monoclinic GeInS3 (space group C2/m) by optB86b-vdW → calculated smallest direct gap 0.919 eV
ZrSn2S5Se (space group P3m1) by r2SCAN+D3(BJ) → calculated smallest direct gap 1.591 eV
monoclinic B2BaCdO5 (space group C2), on the lattice of BaMgB2O5 by HSE06 → calculated smallest direct gap 5.007 eV
rhombohedral GeSe (space group R-3m) by r2SCAN+rVV10 (remark: doubtful: the gap is so narrow that the bands may be crossed or inverted) → calculated smallest direct gap 0.275 eV; vs experimental value: GeSe (orthorhombic layered, Pnma): smallest direct gap = 1.21 eV (300 K, photoreflectance)
monoclinic As4Se3Te3 (space group Cm), -2% biaxial strain in the (100) plane by HSE06+D3(BJ) → calculated smallest direct gap 0.867 eV
tetragonal AlAsIn2P2 (space group I-4m2), -0.8% biaxial strain in the (001) plane by LDA → calculated smallest direct gap 0.992 eV
tetragonal CdS3Zn2 (space group I-4m2), +2.25% biaxial strain in the (001) plane, other dimensions held by SCAN → calculated smallest direct gap 1.936 eV
cubic AgH6MgRh (space group F-43m), on the lattice of NaMgRhH6 by mBEEF → calculated smallest direct gap 3.903 eV